DFT results

Formula, Space group, Case, measured, Theory, Remark, Net magnetic moment [μB/atom]
KMnP, P4/nmm, "(100) surface, 7.6 Å film", -, GGA-PBE, not the ground state, 0.79
NiAs-type CrTe, P63/mmc, "(11-20) surface, 4.0 Å film", -, GGA-PBEsol, -, 1.71
Cr2Se2Te, "R3m, no. 160", "nanosheet, 1 layer", -, DFT-LDA, -, 1.20
TiCo3N, "Pm-3m, no. 221", -, -, GGA-PBEsol, -, 0.46
CuCrS2, "R3m, no. 160", -, -, WC, -, 0.75
InCr3O4Cl4, "Pmm2, no. 25", -, -, r²SCAN+rVV10, -, 0.75
SrFe2O3, "Cmmm, no. 65", -, -, GGA-PBEsol, -, 0.95
Rh, -, "film, in (110) orientation,, about 8 Å thick, with Ni for the outermost Rh", -, rev-vdW-DF2, -, 0.36
Mn2NiZn, "P4/mmm, no. 123", "(110) facet, 4.1 Å film", -, GGA-PBEsol, -, 2.06
Fe3Co5, "Amm2, no. 38", -, -, GGA-PBE, -, 1.89
TaMn2Al, "Fm-3m, no. 225", "(110) facet, 4.2 Å film", -, GGA-PBEsol, -, 0.79
Fe3Sn, "P63/mmc, no. 194", -, "net moment = 1.7 μB/atom (at 2 K, by SQUID magnetometry, on a single crystal)", GGA-PBE, -, 1.65
Ba2TiMnO6, "P4/mmm, no. 123", -, -, GGA-PBEsol, not the ground state, 0.30
CoCu, "R-3m, no. 166", "(11-20) facet, 4.9 Å film", -, AM05, -, 0.84
IrCo2Ni, "Pmmm, no. 47", "(110) facet, 4.2 Å film", -, r²SCAN, not the ground state, 1.48
Ni2H, "R-3m, no. 166", "(11-20) facet, 6.4 Å film", -, GGA-PBE, -, 0.27
NiFe, -, "film, in (001) orientation,, about 9 Å thick ({110} on the underlying cubic axes), with Mn for the outermost Fe", -, GGA-PBE, -, 1.87
Ru9Hg3B2C, P-3m1, -, -, AM05, -, 0.05
ErTlSeTe, R3m, -, -, HSE, -, 0.71
Mn2Al5, P4/mbm, "(100) surface, 8.8 Å film", -, GGA-PBE, -, 0.67
FeCu3, "P4/mmm, no. 123", "(110) facet, 3.6 Å film", -, GGA-PBE, -, 0.74
Ni, -, "(0001) film, about 8 Å thick, with Cu for the outermost Ni", -, DFT-LDA, -, 0.17
FeB-type MnB, Pnma, "(001) surface, 8.2 Å film", -, GGA-PBE, -, 0.79
MgCu2O3, Pmmn, "(100) surface, 8.1 Å film", -, GGA-PBEsol, -, 0.00